Calculated properties

InGa2Sb3 (#9); r2SCAN+rVV10; lattice thermal conductivity along a at 300 K by the Boltzmann equation in r2SCAN: 14.13 W/(m K); lattice thermal conductivity along b at 300 K by the Boltzmann equation in r2SCAN: 12.56 W/(m K); lattice thermal conductivity along c at 300 K by the Boltzmann equation in r2SCAN: 13.36 W/(m K); free path beyond which half of the heat is carried at 300 K by the Boltzmann equation in r2SCAN: 343.6 nm; mean lattice thermal conductivity with one isotope of each element at 300 K by the Boltzmann equation in r2SCAN: 13.43 W/(m K); share of the heat-carrying phonons' scattering that is by four-phonon collisions at 300 K by the Boltzmann equation in r2SCAN: 13.9 %
EuF2 (#225); DFT (r2SCAN) (remark: without scattering by electrons or spins); lattice thermal conductivity along a at 300 K by the Boltzmann equation in r2SCAN: 6.17 W/(m K); lattice thermal conductivity along b at 300 K by the Boltzmann equation in r2SCAN: 6.17 W/(m K); lattice thermal conductivity along c at 300 K by the Boltzmann equation in r2SCAN: 6.17 W/(m K); mean lattice thermal conductivity with one isotope of each element at 300 K by the Boltzmann equation in r2SCAN: 6.18 W/(m K); lattice thermal conductivity in its best direction at 300 K by the Boltzmann equation in r2SCAN: 6.17 W/(m K)
ordered Mg0.5Zn0.5Se0.5S0.5 (#156); DFT (r2SCAN); lattice thermal conductivity along a at 300 K by the Boltzmann equation in r2SCAN: 18.91 W/(m K); lattice thermal conductivity along b at 300 K by the Boltzmann equation in r2SCAN: 18.91 W/(m K); lattice thermal conductivity along c at 300 K by the Boltzmann equation in r2SCAN: 13.61 W/(m K); free path beyond which half of the heat is carried at 300 K by the Boltzmann equation in r2SCAN: 106.8 nm; mean lattice thermal conductivity with one isotope of each element at 300 K by the Boltzmann equation in r2SCAN: 18.01 W/(m K); share of the heat-carrying phonons' scattering that is by four-phonon collisions at 300 K by the Boltzmann equation in r2SCAN: 13.5 %
Sr3GeN3 (#148); DFT (r2SCAN); lattice thermal conductivity along a at 300 K by the Boltzmann equation in r2SCAN: 4.94 W/(m K); lattice thermal conductivity along b at 300 K by the Boltzmann equation in r2SCAN: 4.94 W/(m K); lattice thermal conductivity along c at 300 K by the Boltzmann equation in r2SCAN: 4.39 W/(m K); free path beyond which half of the heat is carried at 300 K by the Boltzmann equation in r2SCAN: 57.1 nm; mean lattice thermal conductivity with one isotope of each element at 300 K by the Boltzmann equation in r2SCAN: 4.78 W/(m K); share of the heat-carrying phonons' scattering that is by four-phonon collisions at 300 K by the Boltzmann equation in r2SCAN: 4.0 %
Na2SO3 (P-3); DFT (r2SCAN); lattice thermal conductivity along a at 300 K by the Boltzmann equation in r2SCAN: 1.27 W/(m K); lattice thermal conductivity along b at 300 K by the Boltzmann equation in r2SCAN: 1.27 W/(m K); lattice thermal conductivity along c at 300 K by the Boltzmann equation in r2SCAN: 0.87 W/(m K); free path beyond which half of the heat is carried at 300 K by the Boltzmann equation in r2SCAN: 4.0 nm; mean lattice thermal conductivity with one isotope of each element at 300 K by the Boltzmann equation in r2SCAN: 1.14 W/(m K); share of the heat-carrying phonons' scattering that is by four-phonon collisions at 300 K by the Boltzmann equation in r2SCAN: 42.8 %
CaCd2Te3 (#9); r2SCAN+rVV10; lattice thermal conductivity along a at 300 K by the Boltzmann equation in r2SCAN: 0.90 W/(m K); lattice thermal conductivity along b at 300 K by the Boltzmann equation in r2SCAN: 0.87 W/(m K); lattice thermal conductivity along c at 300 K by the Boltzmann equation in r2SCAN: 0.94 W/(m K); free path beyond which half of the heat is carried at 300 K by the Boltzmann equation in r2SCAN: 14.6 nm; mean lattice thermal conductivity with one isotope of each element at 300 K by the Boltzmann equation in r2SCAN: 0.91 W/(m K); share of the heat-carrying phonons' scattering that is by four-phonon collisions at 300 K by the Boltzmann equation in r2SCAN: 26.6 %
Cu2InBS4 (#82); DFT (r2SCAN); lattice thermal conductivity along a at 300 K by the Boltzmann equation in r2SCAN: 4.34 W/(m K); lattice thermal conductivity along b at 300 K by the Boltzmann equation in r2SCAN: 4.34 W/(m K); lattice thermal conductivity along c at 300 K by the Boltzmann equation in r2SCAN: 4.32 W/(m K); free path beyond which half of the heat is carried at 300 K by the Boltzmann equation in r2SCAN: 64.2 nm; mean lattice thermal conductivity with one isotope of each element at 300 K by the Boltzmann equation in r2SCAN: 4.38 W/(m K); share of the heat-carrying phonons' scattering that is by four-phonon collisions at 300 K by the Boltzmann equation in r2SCAN: 12.8 %
La3AlO6 (Cmc21); DFT (r2SCAN); lattice thermal conductivity along a at 300 K by the Boltzmann equation in r2SCAN: 2.91 W/(m K); lattice thermal conductivity along b at 300 K by the Boltzmann equation in r2SCAN: 2.29 W/(m K); lattice thermal conductivity along c at 300 K by the Boltzmann equation in r2SCAN: 4.10 W/(m K); free path beyond which half of the heat is carried at 300 K by the Boltzmann equation in r2SCAN: 40.0 nm; mean lattice thermal conductivity with one isotope of each element at 300 K by the Boltzmann equation in r2SCAN: 3.10 W/(m K); share of the heat-carrying phonons' scattering that is by four-phonon collisions at 300 K by the Boltzmann equation in r2SCAN: 6.9 %
KVO2(SeO4)·H2O (#14); DFT (r2SCAN); lattice thermal conductivity along a at 300 K by the Boltzmann equation in r2SCAN: 1.45 W/(m K); lattice thermal conductivity along b at 300 K by the Boltzmann equation in r2SCAN: 1.49 W/(m K); lattice thermal conductivity along c at 300 K by the Boltzmann equation in r2SCAN: 1.77 W/(m K); free path beyond which half of the heat is carried at 300 K by the Boltzmann equation in r2SCAN: 10.4 nm; mean lattice thermal conductivity with one isotope of each element at 300 K by the Boltzmann equation in r2SCAN: 1.49 W/(m K); share of the heat-carrying phonons' scattering that is by four-phonon collisions at 300 K by the Boltzmann equation in r2SCAN: 22.0 %
ZnInAsSe (R3m); r2SCAN+rVV10; lattice thermal conductivity along a at 300 K by the Boltzmann equation in r2SCAN: 9.79 W/(m K); lattice thermal conductivity along b at 300 K by the Boltzmann equation in r2SCAN: 9.79 W/(m K); lattice thermal conductivity along c at 300 K by the Boltzmann equation in r2SCAN: 10.59 W/(m K); free path beyond which half of the heat is carried at 300 K by the Boltzmann equation in r2SCAN: 105.8 nm; mean lattice thermal conductivity with one isotope of each element at 300 K by the Boltzmann equation in r2SCAN: 10.19 W/(m K); share of the heat-carrying phonons' scattering that is by four-phonon collisions at 300 K by the Boltzmann equation in r2SCAN: 16.5 %
Yb2ZnSe4 (#227); DFT (r2SCAN) (remark: without scattering by electrons or spins); lattice thermal conductivity along a at 300 K by the Boltzmann equation in r2SCAN: 4.47 W/(m K); lattice thermal conductivity along b at 300 K by the Boltzmann equation in r2SCAN: 4.47 W/(m K); lattice thermal conductivity along c at 300 K by the Boltzmann equation in r2SCAN: 4.47 W/(m K); mean lattice thermal conductivity with one isotope of each element at 300 K by the Boltzmann equation in r2SCAN: 4.52 W/(m K); lattice thermal conductivity in its best direction at 300 K by the Boltzmann equation in r2SCAN: 4.47 W/(m K)
chalcopyrite ZnSiAs2 (#122); r2SCAN+rVV10; lattice thermal conductivity along a at 300 K by the Boltzmann equation in r2SCAN: 23.54 W/(m K); lattice thermal conductivity along b at 300 K by the Boltzmann equation in r2SCAN: 23.54 W/(m K); lattice thermal conductivity along c at 300 K by the Boltzmann equation in r2SCAN: 21.21 W/(m K); free path beyond which half of the heat is carried at 300 K by the Boltzmann equation in r2SCAN: 267.6 nm; mean lattice thermal conductivity with one isotope of each element at 300 K by the Boltzmann equation in r2SCAN: 23.70 W/(m K); share of the heat-carrying phonons' scattering that is by four-phonon collisions at 300 K by the Boltzmann equation in r2SCAN: 10.0 %; vs measured: thermal conductivity = 0.14 W/(cm K), or 14 W/(m K) (300 K), thermal conductivity = 14 W/(m K) (300 K)
SrMgCl4 (#88); DFT (r2SCAN); lattice thermal conductivity along a at 300 K by the Boltzmann equation in r2SCAN: 1.25 W/(m K); lattice thermal conductivity along b at 300 K by the Boltzmann equation in r2SCAN: 1.25 W/(m K); lattice thermal conductivity along c at 300 K by the Boltzmann equation in r2SCAN: 1.13 W/(m K); free path beyond which half of the heat is carried at 300 K by the Boltzmann equation in r2SCAN: 10.4 nm; mean lattice thermal conductivity with one isotope of each element at 300 K by the Boltzmann equation in r2SCAN: 1.22 W/(m K); share of the heat-carrying phonons' scattering that is by four-phonon collisions at 300 K by the Boltzmann equation in r2SCAN: 12.0 %
zincblende Ge0.5Si0.5 (#216); DFT (r2SCAN); lattice thermal conductivity along a at 300 K by the Boltzmann equation in r2SCAN: 135.15 W/(m K); lattice thermal conductivity along b at 300 K by the Boltzmann equation in r2SCAN: 135.15 W/(m K); lattice thermal conductivity along c at 300 K by the Boltzmann equation in r2SCAN: 135.15 W/(m K); free path beyond which half of the heat is carried at 300 K by the Boltzmann equation in r2SCAN: 877.1 nm; mean lattice thermal conductivity with one isotope of each element at 300 K by the Boltzmann equation in r2SCAN: 204.57 W/(m K); share of the heat-carrying phonons' scattering that is by four-phonon collisions at 300 K by the Boltzmann equation in r2SCAN: 11.7 %
ordered In0.125Al0.875As (#216); DFT (r2SCAN); lattice thermal conductivity along a at 300 K by the Boltzmann equation in r2SCAN: 35.90 W/(m K); lattice thermal conductivity along b at 300 K by the Boltzmann equation in r2SCAN: 35.90 W/(m K); lattice thermal conductivity along c at 300 K by the Boltzmann equation in r2SCAN: 35.90 W/(m K); free path beyond which half of the heat is carried at 300 K by the Boltzmann equation in r2SCAN: 223.7 nm; mean lattice thermal conductivity with one isotope of each element at 300 K by the Boltzmann equation in r2SCAN: 35.96 W/(m K); share of the heat-carrying phonons' scattering that is by four-phonon collisions at 300 K by the Boltzmann equation in r2SCAN: 12.4 %
Gd3SbO3 (C2/m); DFT (r2SCAN) (remark: without scattering by spins); lattice thermal conductivity along a at 300 K by the Boltzmann equation in r2SCAN: 2.21 W/(m K); lattice thermal conductivity along b at 300 K by the Boltzmann equation in r2SCAN: 3.76 W/(m K); lattice thermal conductivity along c at 300 K by the Boltzmann equation in r2SCAN: 2.06 W/(m K); mean lattice thermal conductivity with one isotope of each element at 300 K by the Boltzmann equation in r2SCAN: 2.66 W/(m K); lattice thermal conductivity in its best direction at 300 K by the Boltzmann equation in r2SCAN: 3.76 W/(m K)